Calculated properties

At the GGA-PBE level, GeHf2O8Si (space group Cmmm, #65) (remark: without LO-TO splitting) shows a top zone-centre optical mode of 803 cm^-1. According to SevenNet-l3i5 (machine-learned potential), Fe3Ga (space group Pm-3m, #221) (on the lattice of Fe3Si) (remark: without LO-TO splitting) has a top zone-centre optical mode of 280 cm^-1. According to GGA-PBE, Cd2PbSSe2 (space group I-4m2, #119) (remark: without LO-TO splitting) has a top zone-centre optical mode of 228 cm^-1. According to PET-OMat-S (machine-learned potential), CuIrTiW (space group P4mm, #99) (remark: without LO-TO splitting) has a top zone-centre optical mode of 267 cm^-1. At the vdW-DF2 level, Al4N3P (space group Amm2, #38) (remark: without LO-TO splitting) shows a top zone-centre optical mode of 610 cm^-1. According to r²SCAN, SrTiO3 (space group P4mm) (+0.8% biaxial strain in the (001) plane) (remark: without LO-TO splitting) has a top zone-centre optical mode of 539 cm^-1. As measured, unstrained SrTiO3 (cubic perovskite, Pm-3m) has a highest zone-centre phonon of 546.1 cm⁻¹ (single crystal, 300 K, FTIR reflectivity). At the LDA level, platinum disulfide (space group P-3m1, #164) (remark: without LO-TO splitting) shows a top zone-centre optical mode of 349 cm^-1. In experiments on PtS2 (P-3m1), the highest zone-centre phonon is 343 cm⁻¹ (film, Raman). At the revPBE+D3(BJ) level, zinc selenide (space group P6_3mc, #186) (on the lattice of ZnS) (remark: without LO-TO splitting) shows a top zone-centre optical mode of 293 cm^-1. When unstrained ZnSe (zinc blende, F-43m) is measured, the highest zone-centre phonon is 205 cm⁻¹ (powder, 300 K, Raman scattering). At the PET-OMat-S (machine-learned potential) level, CoGe2NiTi2 (space group Pmn2_1, #31) (remark: without LO-TO splitting) shows a top zone-centre optical mode of 304 cm^-1. According to MACE-MPA-0 (machine-learned potential), CoAl5 (space group P4/mmm) (remark: without LO-TO splitting) has a top zone-centre optical mode of 282 cm^-1. According to MACE-MPA-0 (machine-learned potential), GeNbO6Zr (space group P3m1, #156) (remark: without LO-TO splitting) has a top zone-centre optical mode of 678 cm^-1. At the LDA level, zinc silicon nitride (space group P3m1, #156) (+3.6% biaxial strain in the (0001) plane) (remark: without LO-TO splitting) shows a top zone-centre optical mode of 980 cm^-1. According to WC, a sheet of Cd2ZnCl6 (+1.2% biaxial strain in its plane) (remark: without LO-TO splitting) has a top zone-centre optical mode of 256 cm^-1. According to PET-OMat-S (machine-learned potential), CuAlSiSe4 (space group I-4) (+3% biaxial strain in the (001) plane) (remark: without LO-TO splitting) has a top zone-centre optical mode of 384 cm^-1. According to LDA, PbSnSTe (space group Pmm2) (remark: without LO-TO splitting) has a top zone-centre optical mode of 174 cm^-1. At the GGA-PBEsol level, AgAu2Sn (space group P-6m2, #187) (remark: without LO-TO splitting) shows a top zone-centre optical mode of 166 cm^-1. At the GGA-PBEsol level, AsBaCdF (space group P4/nmm, #129) (+3% uniaxial strain along [001]) (remark: without LO-TO splitting) shows a top zone-centre optical mode of 248 cm^-1. According to r²SCAN, AlNi2W (space group Fm-3m, #225) (remark: without LO-TO splitting) has a top zone-centre optical mode of 313 cm^-1. At the MACE-MPA-0 (machine-learned potential) level, Ge7Pb3Sn2 (space group P3m1, #156) (remark: without LO-TO splitting) shows a top zone-centre optical mode of 237 cm^-1. According to GGA-PBEsol, antifluorite sodium selenide (+1% biaxial strain in the (110) plane) (remark: without LO-TO splitting) has a top zone-centre optical mode of 181 cm^-1. According to SevenNet-l3i5+D3(BJ) (machine-learned potential), K2ClBr (space group R-3m) (-1.5% uniaxial strain along [11-20]) (remark: without LO-TO splitting) has a top zone-centre optical mode of 148 cm^-1. According to CHGNet 0.3.0 (machine-learned potential), zirconium nitride (space group P6_3/mmc, #194) (remark: without LO-TO splitting) has a top zone-centre optical mode of 486 cm^-1. According to PET-MAD-S 1.6 (machine-learned potential), ordered Sn0.25Si0.25Ge0.5 (space group I-42d, #122) (+2% uniaxial strain along [001]) (remark: without LO-TO splitting) has a top zone-centre optical mode of 379 cm^-1. At the MACE-MPA-0 (machine-learned potential) level, AgAl2Co (space group P4/mmm, #123) (remark: without LO-TO splitting) shows a top zone-centre optical mode of 344 cm^-1.